DFT results

Pd$_{2}$TiIn (space group No. 225); r2SCAN+D4; local spin moment on Ti 0.00 Bohr magnetons
Na$_{3}$Sn$_{2}$ClF$_{6}$ (space group No. 167), on the r2SCAN structure; HISS; theoretical E$_{g}$^dir 4.86 eV
iron disilicide (FeSi$_{2}$) (space group No. 64); r2SCANh; V/N 12 Å³/atom [experiment: volume = 12.54 Å³/atom (diffraction)]
Cd$_{4}$As$_{2}$Br$_{3}$ (space group No. 205); SCAN; unit-cell parameter a 12.697 angstrom [experiment: a = 12.625 Å (150 K, diffraction)]
skutterudite EuOs$_{4}$Sb$_{12}$; r2SCANh; Debye characteristic temperature 297 K [experiment: Debye temperature = 304 K (filled skutterudite, single crystal, calorimetric, with separate Einstein mode)]
K$_{3}$Ta$_{2}$AsS$_{11}$ (space group No. 9), on the r2SCAN structure; HSE06 with spin-orbit coupling; theoretical E$_{g}$^dir 2.83 eV [experiment: optical gap = 2.21 eV (powder, electronic absorption spectroscopy)]
rock-salt lanthanum monosulfide; SCAN (remark: the same as without the splitting, since it is a metal in SCAN); ω$_{max}$(Γ) with LO-TO splitting 257 cm^-1
D019 Mg$_{0.75}$Cd$_{0.25}$; r2SCAN+rVV10; crystal cohesive energy 1.77 eV/atom
B2 nitinol (space group No. 221); RPBE; unit-cell parameter a 3.038 angstrom [experiment: a = 3.01 Å (A2, probably ordered as B2 type)]
Mg$_{10}$Si$_{3}$O$_{14}$(OH)$_{4}$ (space group No. 34); PBEsol; G$_{iso}$ 91.7 GPa; E$_{iso}$ 227 GPa; effective isotropic Poisson ratio 0.238; single-crystal elastic constant C11 266 GPa; single-crystal elastic constant C12 68.4 GPa; single-crystal elastic constant C13 91.4 GPa [experiment: Mg10Si3O14(OH)4 (superhydrous B, Pnnm): shear modulus = 96.99 GPa (Hill average of single-crystal elastic constants), Poisson's ratio = 0.24 (Hill average of single-crystal elastic constants)]
Pt$_{2}$B (space group No. 194); MACE-MPA-0 (a learned potential that was trained on PBE), at its own relaxed structure and not DFT's; V/N 13 Å³/atom
lacunar spinel GaNb$_{4}$S$_{8}$; HSE06+D3; theoretical E$_{g}$ 0.0 eV [experiment: band gap = 0.13 eV (cubic lacunar spinel, single crystal, 300 K, infrared reflectivity)]
NaSb (space group No. 14); vdW-DF-cx; V/N 30 Å³/atom [experiment: volume = 29.80 Å³/atom (diffraction)]
lithium tetraborate (Li$_{2}$B$_{4}$O$_{7}$) (space group No. 110); HSEsol; G$_{iso}$ 45.2 GPa; E$_{iso}$ 98.2 GPa; effective isotropic Poisson ratio 0.0869; single-crystal elastic constant C11 131 GPa; single-crystal elastic constant C12 0.0 GPa; single-crystal elastic constant C13 23.1 GPa [experiment: C11 = 130.9 GPa (tetragonal), C12 = 1.5 GPa (tetragonal), C13 = 33.5 GPa (tetragonal (4mm), single crystal)]
Ba$_{2}$BiInSe$_{5}$ (space group No. 36); PBE+D3; unit-cell parameter a 4.318 angstrom; cell length b 19.015 angstrom; c-axis lattice parameter 13.130 angstrom [experiment: a = 4.328, b = 19.117, c = 13.181 Å (293 K, diffraction, on the paper's own axes)]
RuIn$_{3}$ (space group No. 136); vdW-DF-cx; ΔH$_{f}$ -0.1 eV/atom
K$_{2}$AgVS$_{4}$ (space group No. 70); vdW-DF2; V/N 28 Å³/atom [experiment: volume = 26.18 Å³/atom (diffraction)]
zinc-blende aluminum nitride; r2SCAN-L (remark: without LO-TO splitting); highest Γ-point phonon frequency 662 cm^-1 [experiment: AlN (F-43m): highest zone-centre phonon = 646 cm⁻¹ (film, infrared spectroscopic ellipsometry)]
hafnium tin carbide MAX phase; r2SCAN0; V/N 17 Å³/atom
hexagonal tungsten carbide (space group No. 187); r2SCAN-L; ΔH$_{f}$ -0.2 eV/atom [experiment: formation enthalpy = -38.1 kJ/mol (hexagonal, 298 K, error above 10%)]
ytterbium telluride (YbTe) (space group No. 225); BLYP; K$_{0}$ 33 GPa [experiment: bulk modulus = 46 GPa (powder, high-pressure X-ray diffraction)]
kotoite (magnesium orthoborate); B3LYP; V/N 9 Å³/atom [experiment: volume = 9.29 Å³/atom (diffraction)]
orthorhombic nickel monosilicide (space group No. 62); r2SCAN+D4; single-crystal elastic constant C33 255 GPa; single-crystal elastic constant C44 124 GPa; single-crystal elastic constant C66 146 GPa
orthorhombic lanthanum gallate; RPBE; unit-cell parameter a 5.653 angstrom; cell length b 7.955 angstrom; c-axis lattice parameter 5.599 angstrom [experiment: a = 5.486, b = 7.764, c = 5.514 Å (diffraction, on the paper's own axes)]